Ba<sub>10</sub>CaLa (I4/mmm), (100) plane strained biaxially by -2% by DFT-r2SCAN → density of states within about 0.4 eV of the Fermi level 1.417 states/eV per atom, energy relative to the unstrained cell 3.390 meV/atom, mean in-plane stress, positive in tension -0.475 GPa
Ta<sub>3</sub>Ti<sub>3</sub>Ge<sub>2</sub>Si (P-62m) by OFR2 → density of states within about 0.2 eV of the Fermi level 0.802 states/eV per atom
B<sub>2</sub>AsSb (R3m), (0001) plane strained biaxially by +1.6% by sX-LDA → calculated smallest direct gap 1.460 eV
M-type lutetium tantalate, uniaxial strain ε = -1.5% along [001] by DFT-r2SCAN → lowest optical phonon at the zone centre (negative if imaginary) 103.9 cm⁻¹, mean electronic relative permittivity 4.408, long-wavelength refractive index (mean over directions) 2.099; vs experimental value: unstrained LuTaO4 (M'-type fergusonite, P2/a, P2/c): electronic permittivity = 4.18 (ceramic, 300 K, infrared reflectivity fit)
AlB<sub>4</sub>N<sub>5</sub> (I-4m2), uniaxial strain ε = -2% along [110] by DFT-r2SCAN → mean transverse strain 0.478 %
Pb<sub>4</sub>SeTe<sub>3</sub> (Cmmm) by DFT-HSE06 → volume 33 Å³/atom
NaLiZrF6 (P312) by DFT-PBEsol → bulk modulus 31 GPa
V<sub>5</sub>Ru (Cmmm) by DFT-HSE06 → calculated band gap 0.0 eV
BeZn<sub>3</sub>S<sub>4</sub> (R3m), uniaxial strain ε = +2.4% along [1-100] by PET-OMat-S (machine-learned potential) → energy relative to the unstrained cell 3.191 meV/atom, uniaxial stress, positive in tension 2.255 GPa
Ta<sub>6</sub>GaSi (Pm-3) by DFT (LDA) → calculated band gap 0.0 eV
InAl<sub>3</sub>N<sub>4</sub> (Amm2), (001) plane strained biaxially by -1.5% by TASK → calculated band gap 3.1 eV
HfZrSc<sub>2</sub>Ga<sub>4</sub>Sb<sub>4</sub> (I4mm) by DFT-HSE06 → energy of formation -0.5 eV/atom
cadmium chloride (CdCl<sub>2</sub>) (P3m1) by HSE06+D3(BJ) → calculated smallest direct gap 5.058 eV; vs experimental value: CdCl2 (R-3m): band gap = 6.4 eV (single crystal, near-normal-incidence reflectance)
Ca<sub>3</sub>CoC<sub>4</sub> (C2/m) by DFT-HSE06 → density of states within about 0.2 eV of the Fermi level 0.209 states/eV per atom
TiTa<sub>2</sub>W<sub>3</sub> (P4/mmm) by PET-OMAD-S (machine-learned potential) → bulk modulus 213 GPa
Ti<sub>6</sub>PdPt (Pm-3), +2.25% (110) biaxial strain, out-of-plane dimension fixed by EAM (force field) (remark: without LO-TO splitting) → top optical phonon 385 cm-1
CH<sub>2</sub>N<sub>4</sub> (P1) by r2SCAN+D3(BJ) → volume 10 Å³/atom
Sc<sub>2</sub>InAlN<sub>4</sub> (R3m), (0001) plane strained biaxially by +1.5% by DFT-PBEsol → calculated band gap 0.9 eV
NaCl-type cadmium selenide, (001) plane strained biaxially by -2% by DFT-HSE06 (remark: doubtful) → calculated smallest direct gap 2.044 eV; vs experimental value: unstrained CdSe (hexagonal, P63mc): band gap = 1.74 eV
Zr<sub>3</sub>GeO<sub>8</sub> (I-42m), (110) plane strained biaxially by +1% by r2SCAN+D3(BJ)-ATM → calculated band gap 4.5 eV
L12 MnNi3 (Pm-3m), +2% uniaxial strain along [110] by PBEsol+DMFT → largest lasting moment of a d shell in the paramagnet 3.461 μB, largest instantaneous moment of a d shell 3.637 μB
ZrMoZn6 (P4/mmm) by DFT-PBEsol → elastic constant C33 138.2 GPa, elastic constant C44 15.66 GPa, Poisson's ratio (Hill average) 0.384, longitudinal speed of sound in a polycrystal 4.447 km/s, transverse speed of sound in a polycrystal 1.930 km/s, elastic Debye temperature 262.4 K
Nb2Ni (I4/mcm), +2.4% biaxial strain in the (100) plane by MACE-MPA-0 (machine-learned potential) → volume 16 Å³/atom
L12 Pt<sub>3</sub>Ni (Pm-3m), shear strain of +4.5% between the [110] and [001] directions by DFT-PBEsol (remark: without LO-TO splitting) → top optical phonon 220 cm-1